Within CHGNet 0.3.0+D3(BJ) (machine-learned potential), ordered AlSb0.25As0.75 in P-43m (+3% [001] uniaxial strain) is found to have an atomic volume of 23.8 A^3/atom.
ordered SnS0.5Se0.5 in Pmn21 (+2% (010) biaxial strain) was studied in rev-vdW-DF2, where its E_strain equals 4.573 meV/atom and its average in-plane stress (σ_xx + σ_yy)/2 (tensile > 0) equals 1.449 GPa.
TaHf2Si3C6 in P3m1 was studied in DFT (PBEsol), where its ρ_calc equals 7.601 g/cm3, its mean NN distance equals 1.973 Å, its a-axis lattice constant equals 3.258 Å, its c-axis lattice parameter equals 16.50 Å and its avg. NN distance at the Hf site (4 neighbors) equals 2.114 Å.
YSc2Al2N5 in R3m (-0.75% (10-10) biaxial strain) was studied in AM05 (remark: doubtful: the gap is so narrow that the bands may be crossed or inverted), where its theoretical E_gap equals 0.08 eV.
ScAgC2 in P4/nmm (P = 6 GPa) was studied in DFT (PBE), where its atomic volume equals 12.4 A^3/atom.
Within MACE-MPA-0 (machine-learned potential), RuAg in Cmmm is found to have a ΔH_f of 0.61 eV atom⁻¹.
Within PET-OMAD-S (machine-learned potential), TaNbMo4P6 in Cm is found to have an atomic volume of 14.5 A^3/atom.
Within PBE+U, CuNi3Fe8O16 in C2 is found to have an a-axis lattice constant of 8.549 Å, a lattice parameter b of 8.459 Å, a c-axis lattice parameter of 8.557 Å and a conventional unit cell angle β of 90.10 °.
Within DFT (PBEsol), Cu2Al2Se3Te in C2 (ε = +1.6% along [100], all other strain components zero) is found to have an electron band mass of 0.11 m_e.
Within rev-vdW-DF2, VPtSe2Te2 in P2/m is found to have an avg. NN distance at the V site (6 neighbors) of 2.598 Å.
ordered Sn0.25Si0.75 in P-4m2 was studied in DFT (r2SCAN), where its compression modulus equals 78 GPa.
Within PBE+D3(BJ), Al2SeS in P-3m1 is found to have an atomic volume of 23.0 A^3/atom.
In2GaP3 in P3m1 (-1% (0001) biaxial strain) was studied in DFT (PBE), where its E_strain equals 2.354 meV/atom and its average in-plane stress (σ_xx + σ_yy)/2 (tensile > 0) equals -1.413 GPa.
HfMoCN in P-6 was studied in WC, where its average DOS within approximately ±0.4 eV of the Fermi level equals 0.317 states/eV per atom.
Within BLYP, InN in F-43m is found to have an atomic volume of 17.2 A^3/atom. In experiments on InN (P63mc), the volume is 15.39 Å³/atom (diffraction).
Within DFT (r2SCAN), CsIn4Se3 in P4/mmm is found to have a DOS at the Fermi level of 0.354 states/eV per atom.
Within DFT (PBE), HCdOCl in P63mc (ε = +2.4% along [11-20], all other strain components zero) is found to have a mean NN distance of 1.748 Å, a shortest bond length from Cl to its first coordination sphere of 2.713 Å and a longest center-to-vertex distance in the Cl coordination polyhedron of 2.879 Å.
Within SevenNet-l3i5 (machine-learned potential), SnGeS3Se in P1 is found to have a ΔH_f of -0.31 eV atom⁻¹.
Within SevenNet-0 (machine-learned potential), GeSi2 in C2/m (-3% (001) biaxial strain) is found to have an E_strain of 17.95 meV/atom and an average in-plane stress (σ_xx + σ_yy)/2 (tensile > 0) of -4.547 GPa.
NaInBr4 in P3m1 (-0.5% [11-20] uniaxial strain) was studied in PBE+D3(BJ) (remark: without LO-TO splitting), where its maximum zone-center phonon frequency (no LO-TO splitting) equals 180 cm^-1.
Within hybrid DFT (HSE06), TlCaCl3 in Pm-3m is found to have a theoretical minimum direct band gap of 5.274 eV.
Within DFT (PBEsol), LiRuPb2 in Fm-3m (remark: without LO-TO splitting) is found to have a maximum zone-center phonon frequency (no LO-TO splitting) of 266 cm^-1.
Ca2TiMnO6 in Fm-3m was studied in DFT (PBE) (remark: not the ground state; doubtful), where its hole effective mass m_h* harmonically averaged over directions equals 2.732 m_e.
Within DFT (PBE), Ga2InAsSb2 in Imm2 (remark: doubtful: it includes the strain energy of another functional's geometry) is found to have a ΔH_f of -0.19 eV atom⁻¹.